Lattice constant a: theory against experiment

### Ba2MgH6 (P-3m1)
| source | value | notes |
|---|---|---|
| DFT-HSE06 | 5.676 Å | calculated |
| DFT-r2SCAN | 5.685 Å | calculated |
| lab | 5.731 Å | 298 K, synchrotron powder XRD |

### Ti5AlSb2 (I4/mcm)
| source | value | notes |
|---|---|---|
| DFT-r2SCAN | 10.46 Å | calculated |
| lab | 10.689 Å | tetragonal |

### HoPd2Si2 (I4/mmm)
| source | value | notes |
|---|---|---|
| DFT-PBEsol | 4.097 Å | calculated |
| lab | 4.16 Å | diffraction |

### CuInP2Se6 (P-31c)
| source | value | notes |
|---|---|---|
| PBE+D3(BJ) | 6.356 Å | calculated |
| lab | 6.402 Å | powder, X-ray diffraction |
| lab | 6.402 Å | diffraction |
| lab | 6.392 Å | trigonal |
| lab | 6.395 Å | trigonal |

### AgAl (R-3m)
| source | value | notes |
|---|---|---|
| DFT-PBE | 2.959 Å | calculated |
| DFT-PBEsol | 2.915 Å | calculated |
| lab | 2.975 Å | diffraction |

### UNi2Ge2 (I4/mmm)
| source | value | notes |
|---|---|---|
| DFT-PBEsol | 4.007 Å | calculated |
| lab | 4.095 Å | ThCr2Si2 type |
| lab | 4.106 Å | diffraction |

### Lu2CoGa3 (P63/mmc)
| source | value | notes |
|---|---|---|
| DFT-PBE | 8.651 Å | calculated |
| lab | 8.659 Å | - |

### NbTe4 (P4/mcc)
| source | value | notes |
|---|---|---|
| DFT-PBEsol | 6.487 Å | calculated |
| DFT-PBE | 6.62 Å | calculated |
| DFT-r2SCAN | 6.599 Å | calculated |
| lab | 6.499 Å | diffraction |
| lab | 6.494 Å | powder X-ray diffraction |